PBE0@PBE run on ordered Mg₀.₅Cd₀.₅Te in I4̄2d, (110)-oriented surface, thickness t = 11.4 Å finished: electron affinity = 3.05 eV
LDA run on Sn2Si3Ge5 in Cm, Sb substituting for Sn (site 2 of 2), 1 in 6 finished: density of states within about 0.4 eV of the Fermi level = 0.143 states/eV per atom
PBE run on NbVO₅ in Cm, (010)-oriented surface, thickness t = 9.2 Å (remark: doubtful: it includes the strain energy of another functional's geometry) finished: surface energy = 0.48 J/m2
PBEsol run on In2Al2P3As in P1, neutral Al vacancy (next to 4 P), under +0.5% of biaxial strain in the (001) plane (on the ordered crystal's own axes), 32-atom cell (remark: doubtful) finished: net spin moment of the cell = 0.221 μB, largest spin moment on one atom = 0.035 μB
PBE0@PBE run on orthorhombic germanium monosulfide, ultrathin sheet, layer count 2 finished: calculated band gap = 2.94 eV; vs measured: GeS (Pnma): band gap 1.6 eV (nanostructure, 60 layers, absorption edge)
PET-OMAD-S (machine-learned potential) run on Sn3C2Ge in P3m1 finished: formation energy = 0.70 eV/atom
PBE run on HfZrO4 in P21/m, (010) surface, 5.4 Å film finished: calculated band gap = 3.10 eV
PET-MAD-S 1.6 (machine-learned potential) run on TiWTe₈ in P422, (100)-oriented surface, thickness t = 6.4 Å finished: surface energy = 0.06 J/m2
r²SCAN run on Ga2AlAsSb2 in P3m1, (11-20) surface, 6.4 Å film finished: surface energy = 0.62 J/m2
LDA run on GaAl₆PAs₆ in Imm2, neutral vacancy on the aluminum sublattice (site 3 of 6), 28-atom supercell, referenced to the pure elements (remark: doubtful: it includes the strain energy of another functional's geometry) finished: formation energy = 4.21 eV
PBEsol run on ZrN (zirconium nitride) in P6₃/mmc, (101̄0)-oriented surface, thickness t = 11.1 Å finished: work function = 2.70 eV; vs measured: ZrN (Fm-3m): work function 3.9 eV
MACE-MPA-0+D3(BJ) (machine-learned potential) run on Li₂PdO₂ in Immm, (010)-oriented surface, thickness t = 7.6 Å finished: surface energy = 1.17 J/m2
PBEsol run on L12 MnNi₃ finished: density of states within about 0.2 eV of the Fermi level = 1.073 states/eV per atom, mean Fermi velocity = 2.517 10⁵ m/s, spin polarisation near the Fermi level = 8.79 %, largest spin moment on one atom = 3.002 μB; vs measured: ordered moment 3.2 μB (for Mn, ordered alloy)
PBEsol run on ordered PbS₀.₂₅Se₀.₅Te₀.₂₅ in C2/m, (100)-oriented surface, thickness t = 14.2 Å finished: mean distance to the nearest neighbour = 2.846 Å, distance between the film's outermost nuclei = 13.95 Å, shortest distance between two atoms = 2.736 Å
r²SCAN run on MoGeSi in I4mm, (110) surface, 11.6 Å film (remark: doubtful: it includes the strain energy of another functional's geometry) finished: surface energy = 2.05 J/m2
LDA run on TaWS2Se2 in P3m1, Br substituting for Se (next to 3 W), 1 in 8 (remark: doubtful: it includes the strain energy of another functional's geometry) finished: substitution energy = 0.46 eV
PBEsol run on ordered Ga₀.₅Al₁.₅O₃ in Pm, neutral gallium interstitial, 30-atom supercell, referenced to the pure elements finished: formation energy = 6.70 eV
r2SCAN+D3(BJ) run on In₂O₃ (indium oxide) in C2/m, (100)-oriented surface, thickness t = 5.8 Å finished: electron affinity = 5.25 eV; vs measured: In2O3 (Ia-3): electron affinity 4.45 eV
PBE run on NaAgCl2 in P2/m, neutral Cl vacancy (site 3 of 4), 24-atom cell, from the pure elements finished: formation energy = 2.64 eV
PBEsol run on SnGeBi2Sb2Te8 in C2/m finished: density of states within about 0.4 eV of the Fermi level = 0.449 states/eV per atom
PBEsol run on HfMoN₂ in P6̄m2, (112̄0)-oriented surface, thickness t = 6.0 Å finished: density of states within about 0.2 eV of the Fermi level = 0.897 states/eV per atom
PET-MAD-S 1.6 (machine-learned potential) run on LiMg₂Ag in Fm3̄m finished: volume = 18.1 Å³/atom
LDA run on Mo₃ReS₈ in Pmm2, arsenic-on-sulfur substitution (site 4 of 4), 1 of 16 replaced (remark: doubtful: it includes the strain energy of another functional's geometry) finished: substitution energy = 1.68 eV
r²SCAN run on MoRe₃S₄Te₄ in R3m, neutral antisite molybdenum on the tellurium sublattice (next to 3 Re), 24-atom supercell, referenced to the pure elements (remark: doubtful: it includes the strain energy of another functional's geometry) finished: formation energy = 3.07 eV